{"compound": "Fe3PtSeTe3", "space_group": "#156", "method": "DFT-PBE", "total magnetic moment per atom [Bohr magnetons per atom]": 0.56}
{"compound": "Bi2NiAlO6", "space_group": "#146", "method": "DFT (LDA)", "total magnetic moment per atom [Bohr magnetons per atom]": 0.10}
{"compound": "NaCuNb2O6", "space_group": "#146", "method": "DFT-PBEsol", "remark": "doubtful", "m_e* [mₑ]": 1.34}
{"compound": "tungstic oxide", "space_group": "#63", "system": "+0.8% isotropic strain within the (010) plane", "expt.": "unstrained WO3 (P21/c): volume 13.22 Å³/atom (diffraction)", "method": "vdW-DF-cx", "V/N [Å^3/atom]": 14.2}
{"compound": "CaMgAsI", "space_group": "#25", "system": "+1.5% isotropic strain within the (001) plane", "method": "PBE+D3", "theoretical band gap E_g [eV]": 1.09}
{"compound": "Cs3Bi2", "space_group": "#15", "system": "-0.5% strain applied along the [100] axis", "method": "revPBE", "electronic density of states near the Fermi level (within about 0.2 eV) [states/eV per atom]": 1.179}
{"compound": "Cd2BeS3", "space_group": "#156", "method": "HSE06@PBE", "theoretical direct band gap [eV]": 2.557}
{"compound": "BeZnO2", "space_group": "#156", "system": "-1.5% isotropic strain within the (0001) plane", "method": "DFT-PBE", "V/N [Å^3/atom]": 9.4}
{"compound": "Cu2WS2Se2", "system": "sheet, -0.8% biaxial strain in its plane", "method": "DFT-PBE", "mean nearest-neighbour distance [Å]": 2.301, "distance between the outermost atomic planes [Å]": 2.739, "shortest Se–neighbor distance in the first coordination shell [Å]": 2.381, "distance from selenium to the furthest atom in its first coordination sphere [Å]": 2.453}
{"compound": "YIn2AlN4", "space_group": "#139", "system": "pressurized to 2 GPa", "method": "DFT-PBE", "cell parameter a [Å]": 4.709, "unit-cell parameter c [Å]": 8.925, "D_calc [g cm⁻³]": 6.738, "mean nearest-neighbour distance [Å]": 2.157, "shortest Y–neighbor distance in the first coordination shell [Å]": 2.355, "distance from yttrium to the furthest atom in its first coordination sphere [Å]": 2.471}
{"compound": "BaSrZr2O6", "space_group": "#25", "system": "-3% strain applied along the [001] axis", "method": "DFT-PBEsol", "energy difference ΔE with respect to the unstrained lattice [meV per atom]": 10.86, "σ_uniaxial (tensile > 0) [GPa]": -8.864}
{"compound": "LuTiO3Cl", "space_group": "#12", "system": "under biaxial strain of +1.6% in the (010) plane, other dimensions fixed", "method": "PET-MAD-S 1.6 (machine-learned potential)", "energy difference ΔE with respect to the unstrained lattice [meV per atom]": 4.543, "direction-averaged in-plane stress σ_ip (positive for tension) [GPa]": 3.063}
{"compound": "Hf4S7Se", "space_group": "#160", "method": "DFT-PBEsol", "formation energy [eV per atom]": -1.56}
{"compound": "GeSSe", "space_group": "#10", "method": "r²SCAN+rVV10", "remark": "doubtful: it includes the strain energy of another functional's geometry", "formation energy [eV per atom]": -0.25}
{"compound": "LiCu3In2", "space_group": "#164", "method": "PET-MAD-S 1.6 (machine-learned potential)", "Voigt–Reuss–Hill shear modulus [GPa]": 12.93, "polycrystalline Young's modulus (Hill) [GPa]": 36.35, "elastic stiffness coefficient c11 [GPa]": 70.38, "elastic stiffness coefficient c12 [GPa]": 61.97, "elastic stiffness coefficient c13 [GPa]": 48.27, "elastic stiffness coefficient c33 [GPa]": 132.5}
{"compound": "MgZnO2", "space_group": "#12", "system": "-3.6% strain applied along the [100] axis", "method": "rigid-ion Morse (force field)", "energy difference ΔE with respect to the unstrained lattice [meV per atom]": 10.67, "σ_uniaxial (tensile > 0) [GPa]": -9.999}
{"compound": "SiGe", "space_group": "#8", "system": "+0.8% isotropic strain within the (010) plane", "method": "MACE-MPA-0 (machine-learned potential)", "lowest optical phonon frequency at Γ (imaginary shown as negative) [cm^-1]": 101.0}
{"compound": "lanthanum oxyselenide", "space_group": "#164", "system": "-2% strain applied along the [0001] axis", "method": "PET-OMat-S (machine-learned potential)", "energy difference ΔE with respect to the unstrained lattice [meV per atom]": 2.879, "σ_uniaxial (tensile > 0) [GPa]": -2.233}
{"compound": "In2AlN2As", "space_group": "#6", "system": "-1.6% isotropic strain within the (010) plane", "method": "DFT-PBEsol", "electronic density of states near the Fermi level (within about 0.4 eV) [states/eV per atom]": 0.089, "energy difference ΔE with respect to the unstrained lattice [meV per atom]": 5.331, "direction-averaged in-plane stress σ_ip (positive for tension) [GPa]": -3.121}
{"compound": "BaNi2PbSi", "space_group": "#107", "method": "MACE-MPA-0 (machine-learned potential)", "lowest optical phonon frequency at Γ (imaginary shown as negative) [cm^-1]": -34.25}
{"compound": "Mn2CoFe", "space_group": "#123", "method": "MEAM (force field)", "remark": "without LO-TO splitting", "highest Γ-point phonon frequency [cm^-1]": 239}
{"compound": "Zn2Sc2O5", "space_group": "#194", "method": "revPBE", "remark": "doubtful", "m_e* [mₑ]": 0.35}
{"compound": "La4C2N5", "space_group": "#12", "system": "at the lattice parameters of La4B2N5", "method": "DFT-PBE", "theoretical band gap E_g [eV]": 0.00}
{"compound": "W", "space_group": "Im-3m", "system": "-3% biaxial strain in the (001) plane", "method": "PET-OMat-S (machine-learned potential)", "energy difference ΔE with respect to the unstrained lattice [meV per atom]": 50.56, "direction-averaged in-plane stress σ_ip (positive for tension) [GPa]": -16.91}
{"compound": "wurtzite zinc(II) sulfide", "expt.": "C33 140.8 GPa, C44 28.6 GPa", "method": "DFT-PBE", "elastic stiffness coefficient c33 [GPa]": 117.7, "elastic stiffness coefficient c44 [GPa]": 19.43}
{"compound": "Cu2NiSe3", "space_group": "P-6m2", "system": "at 1.5 GPa", "method": "DFT-HSE06", "largest on-site spin moment [Bohr magnetons]": 1.381}
{"compound": "CaPbZr2O6", "space_group": "#123", "method": "DFT-PBE", "remark": "doubtful: it includes the strain energy of another functional's geometry", "formation energy [eV per atom]": -2.80}
{"compound": "Pt4PdNi3Si8", "space_group": "#6", "system": "-1.6% isotropic strain within the (001) plane", "method": "DFT-PBE", "electronic density of states near the Fermi level (within about 0.4 eV) [states/eV per atom]": 0.268}
{"compound": "CuAu-ordered InGaP2", "space_group": "#115", "system": "+1.5% isotropic strain within the (001) plane", "method": "DFT-PBE", "remark": "doubtful", "mean high-frequency relative permittivity": 11.90}
{"compound": "Mg4MnO5", "space_group": "#166", "method": "MS2", "remark": "doubtful: it includes the strain energy of another functional's geometry", "formation energy [eV per atom]": -2.62}
{"compound": "Sc3MnO6", "space_group": "#36", "method": "DFT-r2SCAN", "largest on-site spin moment [Bohr magnetons]": 3.620}
{"compound": "Ba7CaZr8O24", "space_group": "Pm-3m", "system": "on the lattice of Sr7CaZr8O24", "method": "DFT-PBE", "mean nearest-neighbour distance [Å]": 2.254, "mean distance between the barium site and the 12 closest atoms [Å]": 2.955}